Experimentally, ErOF (phase not stated) has a density of 8.65 g/cm³. DFT-r2SCAN predicts that ErOF (space group R-3m) has a crystallographic density D$_x$ of 8.91 g/cc and an energy relative to competing phases of -23 meV/atom.
DFT-HSE06 predicts that Ag$_{16}$Be$_8$Ge$_7$RuO$_{32}$ (space group I$\bar{4}$) has a computed band gap of 0.9 eV.
DFT-HSE06 predicts that CuMn$_{14}$S$_{14}$At (space group I$\bar{4}$) has a magnetization M of 0.0 μB per atom.
DFT-r2SCAN predicts that Co$_{18}$Ni$_{14}$IrCu$_{11}$ (space group R$\bar{3}$m) (remark: the magnetic order is undecided) has a magnetization M of 1.0 μB per atom.
DFT-HSE06 predicts that PrClF$_2$ (space group P2$_1$/m) (remark: 4f levels left out) has a computed band gap of 6.8 eV.
DFT-r2SCAN gives TbNiIrAs$_2$ (space group P4/nmm) (remark: 4f moments left out) a magnetization M of 0.0 μB per atom.
DFT-r2SCAN predicts that GdSnI$_8$O$_{23}$F (space group P1) has a shear modulus of 15 GPa and an E of 39 GPa.
Experimentally, CaNb2O4 (Pbcm) has a volume of 12.55 Å³/atom (diffraction). DFT-r2SCAN predicts that CaNb$_2$O$_4$ (space group Pbcm) has a volume of 13 Å3/atom.
When PbO (P4/nmm) is measured, the smallest direct gap is 2.84 eV (300 K, optical absorption). When PbO (phase not stated) is measured, the density is 9.4 g/cm³. DFT-HSE06 gives PbO (space group I41/a) a computed min. direct gap of 3.54 eV, a crystallographic density D$_x$ of 7.24 g/cc and an energy relative to competing phases of 36 meV/atom.
rev-vdW-DF2 predicts that bismuth selenide (space group P6$_3$mc) has a magnetization M of 0.0 μB per atom.
DFT-HSE06 gives Be$_{12}$GeSi$_8$B$_3$C$_9$N$_3$ (space group P6$_3$cm) a computed band gap of 1.5 eV.
r²SCAN+rVV10 gives LuYS$_3$(101) (space group Pnma) a surface energy σ of 0.9 J/m².
DFT-r2SCAN gives BaCuScSe3 (space group Cmcm) a bulk modulus K of 55 GPa.
DFT-r2SCAN gives HfNb$_2$O$_6$(110) (space group P4$_2$/mnm) a r2SCAN molecular adsorption energy of H$_2$O of -1.14 eV.
r²SCAN+rVV10 gives RbAl$_3$SnAs$_4$ (space group P3m1) a volume of 26 Å3/atom.
DFT-r2SCAN gives AgInSn$_2$Se$_2$S$_4$ (space group I4$_1$/amd) a crystallographic density D$_x$ of 5.02 g/cc, an energy relative to competing phases of 21 meV/atom and an E$_{coh}$ per atom of 3.35 eV per atom.
DFT-r2SCAN predicts that Li$_{29}$MgZnO(CN$_2$)$_{15}$(NH$_2$) (space group Cm) has a self-trapping energy E$_{ST}$ of a hole of 1.04 eV and a single-particle level of the hole polaron measured from the VBM of 2.59 eV.
r²SCAN+rVV10 gives Bi$_{16}$CrMoSb$_{14}$Te$_{48}$ (space group Cm) a crystallographic density D$_x$ of 6.99 g/cc, an energy relative to competing phases of 17 meV/atom and an E$_{coh}$ per atom of 2.82 eV per atom.
DFT-r2SCAN gives CsK$_3$MgI$_6$ (space group R$\bar{3}$c) a volume of 44 Å3/atom.
DFT-r2SCAN gives PtTl (space group P63/mmc) a volume of 22 Å3/atom.
r²SCAN+rVV10 gives Be(BH$_4$)F (space group Cmc2$_1$) a volume of 9 Å3/atom.
DFT-r2SCAN gives a neutral missing oxygen atom (v$_{\mathrm{O}}$) in K$_3$PtO$_4$ (space group I4/mmm) a ΔM$_{tot}$ per vacancy of 2.66 μB.
DFT-r2SCAN predicts that IrOs2O6 (space group Pnnm) has a shear modulus of 109 GPa and an E of 290 GPa.
DFT-r2SCAN gives Li$_{12}$CuZn$_{16}$Sb$_4$S$_{32}$ (space group P2) (no spin) a volume of 20 Å3/atom.